- monoclinic GaAlB2N4 (space group Pm), (010)-plane biaxial strain: +3%: HSE06 calculated E_gap 4.7 eV
- rhombohedral Sr3VPO8 (space group R3m), at 10 GPa: PET-OMAD-S (machine-learned potential) V/N 12 A^3/atom
- tetragonal Pt2Cu5Ni (space group I4/mmm): EAM (force field) (remark: without LO-TO splitting) highest phonon wavenumber at q = 0 (without LO–TO splitting) 283 cm^-1
- monoclinic Au2CdSnSeTe3 (space group Cm): PBEsol Debye temperature derived from elastic moduli 144.4 K
- orthorhombic Rb2LiSb (space group Cmcm): HSE06 calculated E_gap 1.3 eV
- rutile tin dioxide, sheared by +3% between the [100] and [001] axes: vdW-DF-C09 E(ε) − E(0) 2.858 meV per atom, stress in shear 2.365 GPa
- LiGdPtGe2 (space group I-4m2): SevenNet-l3i5 (machine-learned potential) C44 39.88 GPa, ν_VRH 0.350, vL (polycrystal) 3.857 km/s, isotropic aggregate VS 1.851 km/s, Debye temperature derived from elastic moduli 235.3 K
- perovskite potassium zinc fluoride: PBEsol (remark: doubtful) harmonic mean of the directional hole effective masses 1.085 m_0
- Pb2SnS3 (space group Immm), +0.5% biaxial strain in the (010) plane: BLYP E(ε) − E(0) 0.477 meV per atom, average of the two in-plane principal stresses (tension taken as positive) 0.572 GPa
- rhombohedral InAl3Sb4 (space group R3m): PBEsol V/N 30 A^3/atom
- tetragonal Li2InGaSe4 (space group I-4), in the Li2InGaS4 lattice: HSE06 average nearest-neighbor distance 2.383 angstrom, average Se-site bond length (4 nearest neighbors) 2.408 angstrom
- monoclinic Ba4RhAsBrCl (space group P2/m): EV93 (remark: doubtful) relative permittivity εr (electronic contribution, averaged over directions) 6.475, directionally averaged long-wavelength refractive index 2.545
- CrMoSi3C5 (space group R3m): PBEsol net spin moment 0.2 μB/atom
- trigonal Bi4As2Se3 (space group P-3m1), -1% uniaxial strain parallel to [1-100]: HSE06+D3 calculated E_gap 0.8 eV
- triclinic BeInAlTeSe3 (space group P1), at 6 GPa: r2SCAN static dielectric constant ε0 9
- trigonal GaAl2N3 (space group P-3m1), +1% uniaxial strain parallel to [11-20]: B1WC calculated E_gap 4.1 eV [experiment: GaAl2N3 (alloy, P63mc): band gap = 4.87 eV (film, optical transmittance and reflectance)]
- B5N4P (space group I-4), +2.4% uniaxial strain along [001], other dimensions held: HSE06 calculated E_gap 4.2 eV
- tetragonal Mo3Cr5 (space group P4/mmm): mBEEF (remark: doubtful) DOS near EF (about ±0.2 eV) 0.600 states/eV per atom
- monoclinic HgPtCl6 (space group C2/m), +3% uniaxial strain parallel to [001]: MACE-MPA-0+D3(BJ) (machine-learned potential) (remark: without LO-TO splitting) highest phonon wavenumber at q = 0 (without LO–TO splitting) 331 cm^-1
- rhombohedral Zr2V3Cr (space group R-3m): HSE06 minimum optical phonon frequency ω_min at the Γ point (imaginary modes negative) 164.7 cm^-1
- orthorhombic aluminum telluride (space group Imm2): PBEsol minimum optical phonon frequency ω_min at the Γ point (imaginary modes negative) 32.74 cm^-1, lattice thermal conductivity at 300 K, averaged over x, y and z 3.796 W/m-K, Tr(κL)/3 at 300 K with zero isotopic mass variance 3.904 W/m-K
- Ti3AuN (space group Pm-3m), +1% biaxial strain in the (001) plane: HSE06 minimum optical phonon frequency ω_min at the Γ point (imaginary modes negative) 133.5 cm^-1
- monoclinic CaSbO2Cl (space group P2_1/m): HSE06 calculated E_gap 4.4 eV
- NdNi4Ag (space group F-43m): PET-OMat-S (machine-learned potential) ΔHf -0.2 eV per atom
- rhombohedral Sr2ScTaO6 (space group R-3): N12 effective mass of electrons 0.77 m_0
- cubic Ni3SnN (space group Pm-3m), (111)-plane biaxial strain: +1.5%: PBEsol V/N 12 A^3/atom
- cubic ZrIr7 (space group Fm-3m): LDA DOS near EF (about ±0.2 eV) 0.746 states/eV per atom
- orthorhombic Fe5Si (space group Cmmm): TM net spin moment 1.9 μB/atom
- L12 Pt3Ti: BEEF-vdW V/N 16 A^3/atom [experiment: volume = 14.80 Å³/atom (diffraction)]
- orthorhombic MgPbPAs (space group I2_12_12_1): PET-MAD-S 1.6 (machine-learned potential) ΔHf -0.2 eV per atom
- SrTaIr2Al (space group I-4m2), on the lattice of SrHfIr2Al: HSE06 DOS near EF (about ±0.2 eV) 0.520 states/eV per atom
- monoclinic Ba2La4S5O3 (space group Cm): r2SCAN relative permittivity εr (electronic contribution, averaged over directions) 4.513, directionally averaged long-wavelength refractive index 2.124